Calculated properties

Calculations on SrPdWO6 in P312, #149 with r²SCAN yield an elastic tensor component C11 of 208 GPa, an elastic tensor component C12 of 106 GPa, an elastic tensor component C13 of 66.2 GPa, an elastic tensor component C33 of 106 GPa, an elastic tensor component C44 of 40.4 GPa and an elastic tensor component C15 of -13.7 GPa.
Calculations on Ag2Ga2Te3S in C2, #5 with r2SCAN+rVV10 and r2SCAN yield an elastic tensor component C11 of 76.6 GPa, an elastic tensor component C12 of 45.1 GPa, an elastic tensor component C13 of 32.6 GPa, an elastic tensor component C22 of 72.3 GPa, an elastic tensor component C23 of 43.1 GPa and an elastic tensor component C33 of 60.4 GPa.
With r²SCAN, we obtain for InAl2P3 in Cc, #9 an elastic tensor component C44 of 40.1 GPa, an elastic tensor component C55 of 39.7 GPa, an elastic tensor component C66 of 49.5 GPa, an elastic tensor component C15 of 13.6 GPa, an elastic tensor component C25 of -13.6 GPa and an elastic tensor component C35 of 0.1 GPa.
Calculations on ZnAlON in Pca21 with r²SCAN yield an elastic tensor component C11 of 236 GPa, an elastic tensor component C12 of 108 GPa, an elastic tensor component C13 of 90.1 GPa, an elastic tensor component C22 of 207 GPa, an elastic tensor component C23 of 91.1 GPa and an elastic tensor component C33 of 223 GPa.
With r2SCAN+rVV10 and r2SCAN, we obtain for La3InSe6 in Cmc21, #36 an elastic tensor component C44 of 18.3 GPa, an elastic tensor component C55 of 17.7 GPa and an elastic tensor component C66 of 17.8 GPa.
Calculations on Rb2TiF6 (rubidium hexafluorotitanate(IV)) in P63mc, #186 with r²SCAN yield an elastic tensor component C11 of 42.6 GPa, an elastic tensor component C12 of 17.2 GPa, an elastic tensor component C13 of 16.8 GPa, an elastic tensor component C33 of 36.0 GPa and an elastic tensor component C44 of 12.1 GPa.
With r2SCAN+U and HSE06, we obtain for brownmillerite-type Ca2Cr2O5 an elastic tensor component C11 of 260 GPa, an elastic tensor component C12 of 106 GPa, an elastic tensor component C13 of 80.1 GPa, an elastic tensor component C22 of 237 GPa, an elastic tensor component C23 of 91.8 GPa and an elastic tensor component C33 of 215 GPa.
With r2SCAN+rVV10 and r2SCAN, we obtain for Cd4BeSe5 in I-4, #82 an elastic tensor component C16 of 7.7 GPa.
With r2SCAN and HSE06, we obtain for AgZn3(CO3)4 in C2, #5 an elastic tensor component C46 of -14.4 GPa.
Calculations on CaLaMo2O8 in I-4, #82 with r2SCAN+U and HSE06 yield an elastic tensor component C11 of 172 GPa, an elastic tensor component C12 of 97.4 GPa, an elastic tensor component C13 of 56.5 GPa, an elastic tensor component C33 of 136 GPa, an elastic tensor component C44 of 32.9 GPa and an elastic tensor component C66 of 30.7 GPa.
Calculations on Li8TaNb7O24 in R3, #146 with r²SCAN yield an elastic tensor component C15 of 0.2 GPa.
With r²SCAN, we obtain for ordered Ga0.25Al0.75N in Cm, #8 an elastic tensor component C44 of 124 GPa, an elastic tensor component C55 of 136 GPa, an elastic tensor component C66 of 119 GPa, an elastic tensor component C15 of 16.5 GPa, an elastic tensor component C25 of -15.4 GPa and an elastic tensor component C35 of -14.3 GPa.
With r2SCAN and PBEsol+U, we obtain for CoGa2Se4 in I-4, #82 an elastic tensor component C11 of 63.9 GPa, an elastic tensor component C12 of 31.7 GPa, an elastic tensor component C13 of 33.6 GPa, an elastic tensor component C33 of 69.4 GPa, an elastic tensor component C44 of 36.6 GPa and an elastic tensor component C66 of 37.5 GPa.
With r²SCAN, we obtain for α-cristobalite silicon(IV) oxide in P41212, #92 an elastic tensor component C11 of 57.4 GPa, an elastic tensor component C12 of 4.5 GPa, an elastic tensor component C13 of -8.8 GPa, an elastic tensor component C33 of 46.7 GPa, an elastic tensor component C44 of 75.1 GPa and an elastic tensor component C66 of 27.8 GPa. Experimentally, SiO2 (P41212) has a C11 of 59.4 GPa (single crystal, Brillouin scattering), a C12 of 3.8 GPa (Brillouin scattering), a C13 of -4.4 GPa (single crystal, Brillouin scattering), a C33 of 42.4 GPa (single crystal, Brillouin scattering), a C44 of 67.2 GPa (Brillouin scattering) and a C66 of 25.7 GPa (single crystal, Brillouin scattering).
With r2SCAN+rVV10 and r2SCAN, we obtain for ordered MoTe0.5Se1.5 in P3m1, #156 an elastic tensor component C11 of 170 GPa, an elastic tensor component C12 of 41.1 GPa, an elastic tensor component C13 of 11.7 GPa, an elastic tensor component C33 of 47.7 GPa, an elastic tensor component C44 of 16.0 GPa and an elastic tensor component C14 of 0.0 GPa.
Calculations on Hf2ZrGeO8 in I-42m, #121 with r²SCAN yield an elastic tensor component C11 of 388 GPa, an elastic tensor component C12 of 223 GPa, an elastic tensor component C13 of 121 GPa, an elastic tensor component C33 of 347 GPa, an elastic tensor component C44 of 9.4 GPa and an elastic tensor component C66 of 96.0 GPa.